Task: estimate the DD-RSH-CAM result for GaYO3 [No. 99].
Answer: computed smallest direct gap 6.433 eV

Task: estimate the DFT (r2SCAN) result for Cd2PtPd2S8 [No. 12].
Answer: computed smallest direct gap 0.682 eV

Q: What does HSE06+D3 give for SeO2 [No. 19]?
A: The computed smallest direct gap is 4.879 eV and the hole mass (harmonic mean over directions) is 4.772 m_e.

When unstrained AlLaO3 (R-3c) is measured, the band gap is 5.6 eV (single crystal, optical measurement).
Q: What does GW (G0W0 from PBE) give for cubic perovskite AlLaO3 (biaxially strained by +1% in the (001) plane)?
A: The computed smallest direct gap is 4.801 eV.

Task: estimate the hybrid DFT (HSE06) result for LaBiAl2O6 [P4/mmm].
Answer: computed smallest direct gap 4.567 eV

Q: What does HSE12 give for Nb2SnO6 [No. 15] (uniaxial strain ∥ [100]: -3.6%)?
A: The computed smallest direct gap is 2.837 eV.

In the lab, SnO2 (P42/mnm) shows a band gap of 3.7 eV (n-type).
Q: What does hybrid DFT (HSE06) give for pyrite-type SnO2?
A: The computed smallest direct gap is 2.758 eV and the hole mass (harmonic mean over directions) is 1.817 m_e.

Task: estimate the hybrid DFT (HSE06) result for SnBi4S7 [Cm] (on the lattice of GeBi4S7).
Answer: computed smallest direct gap 0.726 eV

Q: What does TM give for Bi2Si2O7 [No. 227]?
A: The computed smallest direct gap is 3.362 eV.

Q: What does evGW0@r²SCAN give for a 2D form of MgCl2 (remark: doubtful)?
A: The computed smallest direct gap is 10.30 eV.

In the lab, unstrained MoSe2 (P63/mmc) shows a smallest direct gap of 1.42 eV (bulk).
Q: What does GFN1-xTB (tight binding) give for 3R-MoSe2 (uniaxial strain ∥ [0001]: +2%) (remark: doubtful: it relaxed to a cell whose proportions differ from the given one's by over 8%)?
A: The computed smallest direct gap is 1.227 eV.

Q: What does SCAN0 give for BiLi2TlCl6 [No. 148] (P = 2 GPa)?
A: The computed smallest direct gap is 4.900 eV.

Task: estimate the DFT (r2SCAN) result for BiInKCs [No. 160].
Answer: computed smallest direct gap 0.903 eV

Task: estimate the DFT (r2SCAN) result for MgRbAs [No. 129].
Answer: computed smallest direct gap 1.682 eV

When C24H12 (P21/c) is measured, the optical gap is 2.8 eV (film, 100 nm, electron energy-loss spectroscopy).
Q: What does HSE06+D3(BJ) give for coronene (C24H12)?
A: The computed smallest direct gap is 3.195 eV.

Task: estimate the r²SCAN+SOC result for ZnHg5STe5 [No. 156] (remark: doubtful: the gap is so narrow that the bands may be crossed or inverted).
Answer: computed smallest direct gap 0.091 eV